First-principles data

Mg3Pt2In (P4/mmm) by MACE-MPA-0 (machine-learned potential) => volume 18.2 Å³ per atom
VTiCN (I4_1md) by GGA-PBEsol => volume 9.1 Å³ per atom
AgAlS2 (silver thioaluminate) (R-3m) by r²SCAN => volume 19.6 Å³ per atom [lab value: AgAlS2 (P3m1): volume 18.14 Å³/atom (diffraction)]
ordered LaNiAs0.5Sb0.5 (Amm2) by vdW-DF2 => volume 24.3 Å³ per atom